Computed values

Bi3S6Sb (space group R-3m) was studied in MACE-MPA-0+D3(BJ) (machine-learned potential), where its shear modulus (Hill average) equals 16.65 GPa, its Young's modulus (Hill average) equals 42.28 GPa, its elastic constant C11 equals 74.55 GPa, its elastic constant C12 equals 25.95 GPa, its elastic constant C13 equals 19.53 GPa and its elastic constant C33 equals 29.21 GPa.
C5Si3Zr2 (space group R3m) was studied in PET-MAD-S 1.6 (machine-learned potential), where its shear modulus (Hill average) equals 63.92 GPa, its Young's modulus (Hill average) equals 170.0 GPa, its elastic constant C11 equals 313.1 GPa, its elastic constant C12 equals 74.10 GPa, its elastic constant C13 equals 95.12 GPa and its elastic constant C33 equals 346.5 GPa.
Within PET-OMAD-S (machine-learned potential), NaCl-type hafnium carbide is found to have a shear modulus (Hill average) of 160.0 GPa, a Young's modulus (Hill average) of 388.8 GPa, an elastic constant C11 of 513.5 GPa, an elastic constant C12 of 84.02 GPa, an elastic constant C44 of 131.2 GPa and a Poisson's ratio (Hill average) of 0.215. Measurements on it find a shear modulus of 193 GPa (300 K), a Young's modulus of 400 GPa (293 K), a C11 of 500 GPa, a C12 of 114 GPa (B1 NaCl, 298 K), a C44 of 180 GPa and a Poisson's ratio of 0.18 (298 K).
cubic lead zirconate was studied in MACE-MPA-0 (machine-learned potential), where its shear modulus (Hill average) equals 73.65 GPa, its Young's modulus (Hill average) equals 191.6 GPa, its elastic constant C11 equals 296.3 GPa, its elastic constant C12 equals 92.47 GPa, its elastic constant C44 equals 59.13 GPa and its Poisson's ratio (Hill average) equals 0.301. Experiment gives PbZrO3 (Pm-3m) a C11 of 212 GPa (cubic perovskite, single crystal, paraelectric phase, 151 K above Tc, slightly clamped, Brillouin light scattering) and a C44 of 71.3 GPa (cubic perovskite, single crystal, paraelectric phase, about 151 K above the antiferroelectric transition, Brillouin light scattering).